DFT results

With LDA, we obtain for cubic indium mononitride (biaxially strained by -3% in the (001) plane) (remark: without LO-TO splitting) a top optical phonon of 506 cm⁻¹. In the lab, InN (F-43m) shows a highest zone-centre phonon of 457 cm⁻¹ (film, Raman scattering).

With PET-OMAD-S (machine-learned potential), we obtain for Pt3PdGe2Si2 [Pm] (remark: without LO-TO splitting) a top optical phonon of 375 cm⁻¹.

With PBEsol, we obtain for ZnCuSi [P-62m] (remark: without LO-TO splitting) a top optical phonon of 363 cm⁻¹.

With PET-OMat-S (machine-learned potential), we obtain for GeSi4C5 [I-4] (remark: without LO-TO splitting) a top optical phonon of 826 cm⁻¹.

With PBE, we obtain for rocksalt zirconium(III) nitride (biaxially strained by -3% in the (001) plane) (remark: without LO-TO splitting) a top optical phonon of 561 cm⁻¹.

With MACE-MPA-0 (machine-learned potential), we obtain for ZrV2N3 [Immm] (remark: without LO-TO splitting) a top optical phonon of 546 cm⁻¹.

Calculations on delta1-molybdenum mononitride with r²SCAN (remark: without LO-TO splitting) yield a top optical phonon of 502 cm⁻¹.

Calculations on LuIn2GaO6 [P-6m2] with r²SCAN (remark: without LO-TO splitting) yield a top optical phonon of 689 cm⁻¹.

Calculations on ordered AlAs0.5Sb0.5 [P-4m2] (+1% strain applied along the [110] axis) with PET-MAD-S 1.6 (machine-learned potential) (remark: without LO-TO splitting) yield a top optical phonon of 356 cm⁻¹.

With PET-MAD-S 1.6 (machine-learned potential), we obtain for CsCl-type AuCd (biaxially strained by +2.4% in the (001) plane) (remark: without LO-TO splitting) a top optical phonon of 116 cm⁻¹.

Calculations on WC-type tantalum(III) nitride with PBEsol (remark: without LO-TO splitting) yield a top optical phonon of 558 cm⁻¹.

Calculations on titanium(III) nitride (-0.5% strain applied along the [001] axis) with PET-OMat-S (machine-learned potential) (remark: without LO-TO splitting) yield a top optical phonon of 499 cm⁻¹.